First-principles data

Compound & Symmetry & System & Functional & Remark & Result & measured \\
\hline
tetragonal YCoGa$_5$ & P4/mmm & $\mathrm{v_{Y}}^{0}$ defect, cell size N$_{atoms}$ = 28 & DFT-PBE & - & average displacement of first-nearest-neighbor atoms away from the defect site -0.134 Å; maximum displacement of a host atom from its unrelaxed position 0.170 Å & - \\
orthorhombic BAl$_2$P$_2$As & Imm2 & (100) slab, 3.7-Å-thick slab & DFT-PBE & - & ionisation energy 5.7 eV & - \\
cubic GeC$_7$ & P-43m & - & DFT-PBEsol & - & v$_t$ (polycrystal) 8.341 km/s; θ$_D$^el 1419 K & - \\
trigonal YSc$_2$N$_3$ & P-3m1 & (10-10) slab, 8.5-Å-thick slab & MACE-MPA-0 (machine-learned potential) & - & surface energy 2.4 J/m² & - \\
millerite (nickel sulphide) & - & - & DFT-r2SCAN & - & cell volume per atom 14 Å^3/atom & volume 13.96 Å³/atom (diffraction) \\
monoclinic NbMoS$_4$ & C2/m & isolated sheet, 1 layer thick & PBE+D3(BJ) & - & density of states within about 0.2 eV of the Fermi energy 0.490 states/eV per atom & - \\
GeC5 & P3m1 & (11-20) surface, 6.9 Å film & DFT-PBEsol & - & vacuum work function 5.0 eV & - \\
BiSb$_3$Se$_3$Te$_3$ & - & $\mathrm{v_{Se}}^{0}$ defect (next to 2 Bi and 4 Sb) in a sheet, 20-atom cell, chemical potentials of the pure elements & MACE-MPA-0 (machine-learned potential) & - & E$_f$ 1.5 eV & - \\
cubic ordered Al$_{0.25}$In$_{0.75}$Sb & Pm-3m & - & PET-OMat-S (machine-learned potential) & doubtful: the cell and its end members may not have kept one structure & mixing energy relative to InSb and AlSb in the Fm-3m structure 28.73 meV/atom & - \\
wurtzite aluminium nitride & P6$_3$mc & (10-10) slab, 13.5-Å-thick slab & PBE0@PBE & - & E$_{vac}$ − E$_{CBM}$ 2.3 eV & AlN (P63mc): electron affinity 1.9 eV \\
rhombohedral Mg$_2$TiSiO$_6$ & R3 & $\mathrm{In_{Si}}$ defect, 1 in every 4 substituted & DFT-PBEsol & - & net spin magnetic moment per cell 0.999 Bohr magnetons; maximum atom-resolved spin moment 0.099 Bohr magnetons & - \\
FeB-type LaSi & Pnma & neutral Si vacancy, 32-atom cell, Si-rich & DFT-r2SCAN & - & E$_f$ 2.2 eV & - \\